Within PW91, ReO2 (space group P42/mnm) (remark: doubtful: it includes the strain energy of another functional's geometry) is found to have an enthalpy of formation of -1.4 eV per atom. As measured, ReO2 (phase not stated) has a formation enthalpy of -418 kJ/mol, or -1.44 eV/atom. ZrTiH2 (space group Pmmm) (+2% biaxial strain in the (010) plane, other dimensions held) was studied in PBE, where its computed VBM–CBM gap equals 0.0 eV. Within PET-MAD-S 1.6 (machine-learned potential), TaNbC2 (space group Imm2) is found to have an atomic volume of 12 A^3/atom. Within PBEsol, BaTi3O6 (space group P4/mmm) is found to have a density of states N(E) averaged over approximately EF ± 0.2 eV of 0.435 states/eV per atom and a spin polarization around the Fermi energy of 62.64 %. In3P2Sb (space group Imm2) (+6.75% shear strain between [010] and [100]) was studied in BLYP, where its total energy per atom referenced to zero strain equals 7.669 meV/atom and its shearing stress (τ) equals 1.147 GPa. Within PBE+D3(BJ), PtS2 (space group P-3m1) (+0.8% uniaxial deformation along [1-100]) is found to have a total energy per atom referenced to zero strain of 0.590 meV/atom and a uniaxial tensile stress (negative in compression) of 1.389 GPa. Within PBEsol, Cu2NiAg (space group F-43m) is found to have an enthalpy of formation of 0.2 eV per atom. SnSiC2 (space group P-4m2) (+0.8% uniaxial deformation along [100]) was studied in PBE, where its conduction-band effective mass equals 0.31 m_0. Within PBE0@PBE, α-CdSO4 ((001) in-plane biaxial strain of +3%, no out-of-plane cell relaxation) is found to have a computed minimum direct band gap of 5.498 eV. B6P5N (space group Cm) (shear strain of +1.5% between the [100] and [010] directions) was studied in LDA (remark: doubtful), where its conduction-band effective mass equals 0.35 m_0. Within SevenNet-0 (machine-learned potential), α-cristobalite GeO2 (+0.5% uniaxial deformation along [110]) is found to have a total energy per atom referenced to zero strain of 0.037 meV/atom and a uniaxial tensile stress (negative in compression) of 0.146 GPa. Ru2Co (space group P-3m1) was studied in r²SCAN, where its net magnetic moment μ equals 0.6 Bohr magnetons per atom. Within PBE, rock-salt RbBr (-1.5% (110) biaxial strain) (remark: without LO-TO splitting) is found to have a highest optical phonon frequency at Γ of 87 cm^-1. In the lab, RbBr (Fm-3m) shows a highest zone-centre phonon of 88 cm⁻¹ (film, far-infrared transmission). Within PBEsol, B2 TiRh (space group Pm-3m) is found to have a ρ of 8.648 g cm⁻³, an average nearest-neighbour interatomic distance of 2.659 Å, an a-axis lattice constant of 3.071 Å and an average nearest-neighbor distance at the 8-coordinate Ti site of 2.659 Å. Experiment gives it a = 3.126 Å (CsCl type, 1273 K, X-ray diffraction). Experiment gives TiRh (phase not stated) a density of 8.31 g/cm³. GeSi3O8 (space group C2) ((100) in-plane biaxial strain of -2.4%, no out-of-plane cell relaxation) was studied in MACE-MPA-0 (machine-learned potential), where its total energy per atom referenced to zero strain equals 2.315 meV/atom and its mean in-plane stress σ∥ (positive = tensile) equals -1.009 GPa. Within r²SCAN, ZrN (space group F-43m) is found to have a density of states N(E) averaged over approximately EF ± 0.2 eV of 0.332 states/eV per atom and a mean magnitude of the group velocity on the Fermi surface of 6.938 10⁵ m/s. Eu5B4P6 (space group P4/mbm) was studied in PBE+U, where its net magnetic moment μ equals 2.3 Bohr magnetons per atom. A sheet of ScFeCl6 (+1% biaxial strain in its plane) was studied in PBEsol (remark: doubtful), where its conduction-band effective mass equals 3.49 m_0. Within HSE06@PBE, Na2MoO4 (space group Fd-3m) (-0.5% uniaxial strain along [001]) is found to have a computed minimum direct band gap of 6.361 eV. Measurements on unstrained Na2MoO4 (Fd-3m) find an optical gap of 4.57 eV (absorption edge from [F(R)hv]^2 plot, UV-Vis diffuse reflectance). GaAl2Sb2As (space group P3m1) (+2% (10-10) biaxial strain) was studied in PET-OMAD-S (machine-learned potential), where its softest optical mode frequency at q = 0 (negative if unstable) equals 44.40 cm^-1. MoMnB4 (space group Pmmm) was studied in PBEsol, where its density of states N(E) averaged over approximately EF ± 0.4 eV equals 0.432 states/eV per atom and its largest atomic spin magnetic moment equals 2.158 μ_B. Within rev-vdW-DF2, WSbBr (space group P-6m2) is found to have a density of states N(E) averaged over approximately EF ± 0.2 eV of 0.747 states/eV per atom. Mg2CdZnO4 (space group P3m1) (at 3 GPa) was studied in LDA, where its volume change equals -2.174 %. Within PBEsol, KEuHfWO6 (space group F-43m) is found to have an atomic volume of 13 A^3/atom. Ca2NF (space group P-3m1) was studied in r²SCAN, where its atomic volume equals 16 A^3/atom. 3C-SiC (space group F-43m) was studied in LDA, where its energy relative to the P3m1 phase equals -547.8 meV/atom. Within LDA, Pb3ZrTi2O9 (space group Pm) ((010) in-plane biaxial strain of +3%, no out-of-plane cell relaxation) is found to have a computed minimum direct band gap of 2.231 eV. Within revPBE, Co2PI (space group P-6m2) is found to have an enthalpy of formation of 0.2 eV per atom. Ti7IrSi8 (space group Pm) (+0.5% (001) biaxial strain) was studied in PBEsol, where its computed VBM–CBM gap equals 0.0 eV. Within PET-OMAD-S (machine-learned potential), Sn2SSe (space group R-3m) (ordered, space group R-3m, 25% unlike pairs) is found to have an enthalpy of formation of -0.5 eV per atom. TaMoSSe3 (space group P3m1) was studied in rev-vdW-DF2, where its enthalpy of formation equals -0.8 eV per atom. Within PET-OMat-S (machine-learned potential), MgZn7O8 (space group Pm) (+1.6% biaxial strain in the (010) plane, other dimensions held) is found to have a total energy per atom referenced to zero strain of 5.411 meV/atom and a mean in-plane stress σ∥ (positive = tensile) of 4.257 GPa.